MgPtPdAl in F-43m by DFT (PBEsol) => bulk modulus 154 GPa
ZrNb3C3 in R3m by DFT (PBEsol) (remark: without LO-TO splitting) => top optical phonon 666 cm-1
Y3CuO in Cmcm by DFT (r2SCAN) => lattice constant a 3.599 Å, lattice constant b 12.06 Å, lattice constant c 9.391 Å
HfMoGe(1 0 0) in Pnma, 7.0 Å thick by DFT (r2SCAN) => surface energy 2.9 J/m2
V3Mo2Ru(1 0 1) in P4/mmm, 11.4 Å thick by DFT (PBEsol) => work function 3.9 eV
CoSn8(10-10) in P-62m, 13.9 Å thick by hybrid DFT (HSE06) => theoretical band gap 0.0 eV
Ba2SnPbRh2Ge4 in Amm2 by WC => volume 23 Å³/atom
rhombohedral BaBiO3, Co incorporated on the Bi sublattice (site 2 of 2), 1/6 substitution by DFT (r2SCAN) => lattice constant a 6.052 Å, lattice constant c 14.82 Å, mean distance from the doped site to its 6 nearest neighbours 2.096 Å, change in volume per atom -5.447 %
CrVO4-type AlPO4, neutral Al vacancy, 48-atom simulation cell by hybrid DFT (HSE06) => theoretical widest gap near the Fermi level 5.233 eV, theoretical gap between filled and empty levels 0.000 eV, net spin moment of the cell 1 μB, largest spin moment on one atom 0.621 μB; vs measured: undoped AlPO4 (phase not stated): optical gap = 8.1 eV
In4GaPAs4(0 1 0) in Cm, 4.2 Å thick by MACE-MPA-0 (machine-learned potential) => surface energy 0.4 J/m2
MgCu2(10-10) in P63/mmc, 4.3 Å thick by PET-OMat-S (machine-learned potential) => surface energy 1.2 J/m2
W2Mo3S2Se8, Bi incorporated on the Mo sublattice (site 3 of 3) in a sheet, 1/6 substitution by DFT-LDA => theoretical widest gap near the Fermi level 0.413 eV, theoretical gap between filled and empty levels 0.000 eV
bct Sn(1 0 1) in I4/mmm, 12.8 Å thick by hybrid DFT (HSE06) (remark: doubtful) => work function 4.0 eV; vs measured: Sn (phase not stated): work function = 4.42 eV (polycrystal, less well substantiated, contact potential difference)
Y5Sc4Rh4(1 0 1) in I4/m, 11.8 Å thick by hybrid DFT (HSE06) (remark: doubtful: it includes the strain energy of another functional's geometry) => surface energy 1.1 J/m2
Pt5NiGeSi2(0 1 0) in Amm2, 17.3 Å thick by DFT (r2SCAN) => mean distance to the nearest neighbour 2.387 Å, distance between the film's outermost nuclei 15.52 Å, shortest distance between two atoms 2.273 Å
BaCu3O4 in Pm-3n by DFT (r2SCAN) => energy of formation -1.1 eV/atom
Sc2Ni6Si, (100) film, roughly 8 angstroms thick, using the ordered phase's crystallographic axes, outermost nickel atoms replaced by platinum by vdW-DF-cx => density of states within about 0.2 eV of the Fermi level 0.607 states/eV per atom
Cs2KRhCl6(1 1 0) in Fm-3m, 14.9 Å thick by DFT (PBEsol) => electron affinity 3.9 eV
BaMgBiF in P4/nmm by r2SCAN+D3(BJ)-ATM => theoretical band gap 1.4 eV; vs measured: band gap = 0.9 eV (LaOAgS-type (1111) tetragonal, powder, diffuse reflectance)
Ca3PdAg2 in P4/mmm by hybrid DFT (HSE06) => density of states within about 0.4 eV of the Fermi level 0.465 states/eV per atom
ZrPd6Au2 in C2/m, neutral Pd vacancy (next to 3 Au and 9 Pd), 36-atom simulation cell by DFT-LDA => density of states within about 0.4 eV of the Fermi level 0.595 states/eV per atom
In6P2As3Sb in P-4m2, Sn incorporated on the Sb sublattice, 1/4 substitution by DFT (PBEsol) (remark: doubtful) => net spin moment of the cell 0.257 μB, largest spin moment on one atom 0.048 μB
Mg2RhAu in P4/mmm, (110) surface, 9.1 Å film by DFT (PBEsol) => work function 4.4 eV
CaYIr, (110) film, approximately 7 Å thick, with La on the outermost Ca sites by DFT (r2SCAN) => work function 3.2 eV